According to DFT (PBEsol), MgS (magnesium sulphide) [P4_2/mnm] has a V/N of 23.5 Å^3/atom. As measured, MgS (Fm-3m) has a volume of 17.61 Å³/atom (diffraction). At the SCAN+rVV10 level, Mg2Zn2S3Te [P3m1] (at 6 GPa) shows a V/N of 21.2 Å^3/atom. According to r²SCAN+SOC, La2Ge2Se [R-3m] (at 6 GPa) has a V/N of 24.1 Å^3/atom. At the WC level, Li7O2Cl3 [I4/mmm] shows a V/N of 12.6 Å^3/atom. At the DFT (PBEsol) level, zinc-blende magnesium selenide [F-43m] (+2% biaxial strain in the (110) plane) shows a V/N of 26.7 Å^3/atom. According to hybrid DFT (HSE06), Cd2Hg2ZnSe5 (cadmium mercury zinc selenide) [Cm] (+0.75% biaxial strain in the (001) plane) has a V/N of 28.1 Å^3/atom. At the hybrid DFT (HSE06) level, InSb (indium(III) antimonide) shows a V/N of 35.1 Å^3/atom. In experiments on it, the volume is 34.12 Å³/atom (diffraction). At the DFT (r2SCAN) level, LaNiSiN [P4/nmm] shows a V/N of 15.2 Å^3/atom. According to MS0, RbSrCO3F [P-6m2] (+2% biaxial strain in the (10-10) plane) has a V/N of 17.4 Å^3/atom. Experiment gives unstrained RbSrCO3F (P-6m2) a volume of 16.65 Å³/atom (293 K, diffraction). At the DFT (r2SCAN) level, BaRhInSn intermetallic [R3m] shows a V/N of 28.5 Å^3/atom. At the r²SCAN+D3(BJ) level, TaSe2 (tantalum diselenide) [R-3m] shows a V/N of 22.5 Å^3/atom. In experiments on TaSe2 (P63/mmc), the volume is 21.75 Å³/atom (diffraction). At the PET-OMat-S (machine-learned potential) level, half-Heusler LuPdBi [F-43m] shows a V/N of 24.6 Å^3/atom. According to rVV10, H6O2ICl [R3m] (-3% biaxial strain in the (0001) plane) has a V/N of 13.7 Å^3/atom. According to DFT (r2SCAN), Sn2Pb2CGe3 [Pmm2] has a V/N of 26.7 Å^3/atom. At the DFT (PBEsol) level, Fe3GaSi2 (iron gallium silicide) [P6/mmm] shows a V/N of 13.1 Å^3/atom. At the SevenNet-0 (machine-learned potential) level, TaNbCN [P-6m2] shows a V/N of 11.4 Å^3/atom.